Simulation summary

Calculations on a tin dopant on an indium site (next to 3 P and 1 Sb) in ordered In0.75Ga0.25P0.5Sb0.5 (space group P3m1) (16.7% Sn) with r2SCAN meta-GGA yield a lattice constant a of 4.371 Å, a lattice constant c of 14.06 Å, a mean distance from the doped site to its 4 nearest neighbours of 2.667 Å and a change in volume per atom of 1.111 %. Calculations on a zinc dopant on a carbon site in CN (space group Pnnm) (1 in 16) with HSE06 hybrid DFT yield a lattice constant a of 4.014 Å, a lattice constant b of 5.354 Å, a lattice constant c of 2.402 Å, a mean distance from the doped site to its 4 nearest neighbours of 1.867 Å and a change in volume per atom of 6.372 %. Calculations on HfZr2 (space group Cmcm) with r2SCAN meta-GGA yield a lattice constant a of 3.231 Å, a lattice constant b of 16.78 Å, a lattice constant c of 5.105 Å, a density of 8.660 g/cm³, a mean distance to the nearest neighbour of 3.159 Å and a shortest distance between two atoms of 3.152 Å. Calculations on ordered In0.4Ga0.6P (space group I-4m2) with r2SCAN meta-GGA yield a lattice constant a of 3.974 Å and a lattice constant c of 28.32 Å. With r2SCAN meta-GGA, we obtain for an antimony dopant on a chromium site in CrGaAl2 (space group I4/mmm) (1 in 8) a lattice constant a of 3.883 Å, a lattice constant c of 8.141 Å, a mean distance from the doped site to its 12 nearest neighbours of 2.917 Å and a change in volume per atom of 4.913 %. Calculations on Ca3FeN3 (space group Cmcm) with DFT (PBEsol) yield a lattice constant a of 8.331 Å, a lattice constant b of 9.941 Å, a lattice constant c of 4.955 Å, a density of 3.531 g/cm³, a mean distance to the nearest neighbour of 2.014 Å and a shortest distance between two atoms of 1.759 Å. With r²SCAN+D3(BJ), we obtain for an arsenic dopant on a selenium site (site 4 of 4) in TaW3Se8 (space group Imm2) (1 in 16) a lattice constant a of 3.336 Å, a lattice constant b of 25.89 Å, a lattice constant c of 5.786 Å, a mean distance from the doped site to its 3 nearest neighbours of 2.534 Å and a change in volume per atom of -0.099 %. With r2SCAN meta-GGA, we obtain for an iron dopant on a cobalt site (site 5 of 5) in Ru2Rh3Co5 (space group P3m1) (20% Fe) a lattice constant a of 2.643 Å, a lattice constant c of 20.80 Å, a mean distance from the doped site to its 12 nearest neighbours of 2.636 Å and a change in volume per atom of 0.964 %. Calculations on MnCo3Al2 (space group P4/mmm) with DFT (PBEsol) yield a lattice constant a of 2.825 Å, a lattice constant c of 8.432 Å, a density of 7.051 g/cm³, a mean distance to the nearest neighbour of 2.435 Å and a shortest distance between two atoms of 2.417 Å. With r2SCAN meta-GGA, we obtain for Se substituting for Sb (site 1 of 6) in In5Al3As2Sb6 (space group Pm) (1 in 12) a lattice constant a of 9.026 Å, a lattice constant b of 4.425 Å, a lattice constant c of 12.41 Å, a mean distance from the doped site to its 4 nearest neighbours of 2.748 Å and a change in volume per atom of -0.486 %. With r2SCAN meta-GGA, we obtain for a fluorine dopant on an oxygen site in LiH2OCl (space group Pmma) (1 in 8) a lattice constant a of 5.998 Å, a lattice constant b of 3.871 Å and a lattice constant c of 5.131 Å. Calculations on an arsenic dopant on a niobium site in Ba3SrNb2O9 (space group P-3m1) (1 in 4) with HSE06 hybrid DFT yield a lattice constant a of 5.887 Å, a lattice constant c of 7.548 Å, a mean distance from the doped site to its 3 nearest neighbours of 1.777 Å and a change in volume per atom of -3.358 %. With r2SCAN meta-GGA, we obtain for ordered Sn0.75Si0.25O2 (space group Immm) a lattice constant a of 6.138 Å, a lattice constant b of 6.540 Å and a lattice constant c of 6.557 Å. With HSE06 hybrid DFT, we obtain for rubidium metaphosphate (space group P21/c) a lattice constant a of 6.580 Å, a lattice constant b of 4.275 Å, a lattice constant c of 13.32 Å, a density of 3.187 g/cm³, a mean distance to the nearest neighbour of 1.800 Å and a β of the conventional cell of 113.8 °. As measured, it has a = 6.479 Å (printed as c of the P21/n cell, on the paper's own axes). With r2SCAN meta-GGA, we obtain for TiNiSi4 (space group C2/m) a lattice constant a of 6.357 Å, a lattice constant b of 3.670 Å and a lattice constant c of 15.16 Å. With r2SCAN meta-GGA, we obtain for a bismuth dopant on a germanium site in pyrite-type GeN2 (space group Pa-3) (1 in 8) a lattice constant a of 4.800 Å, a mean distance from the doped site to its 6 nearest neighbours of 2.268 Å and a change in volume per atom of 7.692 %. Calculations on a silicon dopant on an oxygen site in α-PbO2-type tin dioxide (space group Pbcn) (1 in 16) with r2SCAN meta-GGA yield a lattice constant a of 4.688 Å, a lattice constant b of 6.016 Å, a lattice constant c of 5.416 Å and a change in volume per atom of 7.191 %. With r2SCAN meta-GGA, we obtain for Cs2As3 (space group Fmmm) a lattice constant a of 9.751 Å, a lattice constant b of 10.53 Å and a lattice constant c of 15.80 Å. With r2SCAN meta-GGA, we obtain for Ba3CaGa3 (space group P63/mmc) a lattice constant a of 5.784 Å and a lattice constant c of 16.36 Å. With r2SCAN meta-GGA, we obtain for Fe4Pt2Pd2Ni (space group C2/m) a lattice constant a of 11.53 Å, a lattice constant b of 3.601 Å, a lattice constant c of 6.173 Å, a density of 12.10 g/cm³, a mean distance to the nearest neighbour of 2.596 Å and a β of the conventional cell of 108.6 °. Calculations on CaF2 (space group Pnma) with HSE06 hybrid DFT yield a lattice constant a of 5.960 Å, a lattice constant b of 3.607 Å and a lattice constant c of 7.016 Å. In experiments on it, a = 6.018, b = 3.614, c = 7.023 Å (single crystal, single-crystal X-ray diffraction, on the paper's own axes). With r2SCAN meta-GGA, we obtain for a lutetium dopant on a tin site in chalcopyrite zinc tin phosphide (1 in 10) a lattice constant a of 5.657 Å, a lattice constant c of 11.37 Å, a mean distance from the doped site to its 4 nearest neighbours of 2.627 Å and a change in volume per atom of 0.638 %. Calculations on SrCuCrS3 (space group P21/m) with r2SCAN meta-GGA yield a lattice constant a of 7.566 Å, a lattice constant b of 3.744 Å and a lattice constant c of 8.468 Å. Calculations on Si substituting for C in Nb2CSSe (space group P3m1) (1 in 7) with r²SCAN+D3(BJ) yield a lattice constant a of 3.341 Å, a lattice constant c of 8.805 Å, a mean distance from the doped site to its 6 nearest neighbours of 2.465 Å and a change in volume per atom of 3.049 %.